Within r2SCAN, SrRh2InSn [P4/nmm] is found to have a volume of 22.2 Å³ per atom. rhombohedral NaSn₂As₃O₁₂ [R3̄c] was studied in r2SCAN, where its volume equals 14.8 Å³ per atom. Measurements on CuSeO3 (P-1) find a volume of 13.20 Å³/atom (diffraction). Within r2SCAN+rVV10, monoclinic CuSeO₃ [C2/m] is found to have a volume of 13.4 Å³ per atom. Within r2SCAN, trigonal In₃Cu₈Zr [P3m1] is found to have a volume of 14.7 Å³ per atom. Within r2SCAN+rVV10, orthorhombic Pu₂Tl₃O₇ [Cmmm] is found to have a volume of 16.7 Å³ per atom. Within r2SCAN, rhombohedral Cu₆Pt [R3̄m] is found to have a volume of 12.1 Å³ per atom. Within r2SCAN, cubic ScPtSr₂O₆ [Fm3̄m] is found to have a volume of 12.8 Å³ per atom. orthorhombic UAuHgTe₃ [Cmcm] was studied in r2SCAN+rVV10, where its volume equals 29.0 Å³ per atom. Within r2SCAN, rhombohedral Pd₂NiGe₄ [R3̄m] is found to have a volume of 16.4 Å³ per atom. Within r2SCAN+rVV10, monoclinic NpCu₂Cs₃Br₉ [C2/m] is found to have a volume of 31.9 Å³ per atom. monoclinic CoTlRbBr₄ [P2₁/m] was studied in r2SCAN+U+rVV10, where its volume equals 32.9 Å³ per atom. orthorhombic Ga₇Ni₅Ca [Imm2] was studied in r2SCAN, where its volume equals 13.9 Å³ per atom. As measured, Cu4Yb2As3 (P-62m) has a volume of 17.08 Å³/atom (diffraction). hexagonal Cu₄Yb₂As₃ [P6̄2m] was studied in r2SCAN, where its volume equals 16.9 Å³ per atom. orthorhombic Ta₄AlTe₆Se₂ [Imm2] was studied in r2SCAN+rVV10, where its volume equals 25.8 Å³ per atom. Within r2SCAN+U, hexagonal AuNiO₂ [P6₃/mmc] is found to have a volume of 11.6 Å³ per atom. tetragonal Ru₅FeY₂B₂ [P4/mbm] was studied in r2SCAN, where its volume equals 13.9 Å³ per atom. hexagonal Rh₆Ge₂Si [P6̄2m] was studied in r2SCAN, where its volume equals 14.0 Å³ per atom. rhombohedral CdAg₂GeCl₆ [R3] was studied in r2SCAN+rVV10, where its volume equals 23.8 Å³ per atom. tetragonal Pt₆ScU [P4/mmm] was studied in r2SCAN, where its volume equals 16.8 Å³ per atom. triclinic W₄Mn₄La₃Sr₅O₂₄ [P1] was studied in r2SCAN+U, where its volume equals 13.1 Å³ per atom. Within r2SCAN, tetragonal InCu₃Pd₁₂ [P4/mmm] is found to have a volume of 14.6 Å³ per atom. Within r2SCAN+rVV10, Cs2Bi2MnS5 [Pnma] is found to have a volume of 29.8 Å³ per atom. Ti3RhGe2 [Immm] was studied in r2SCAN, where its volume equals 15.7 Å³ per atom. hexagonal Al₃Ir₂NiHf₃ [P6̄2m] was studied in r2SCAN, where its volume equals 16.4 Å³ per atom.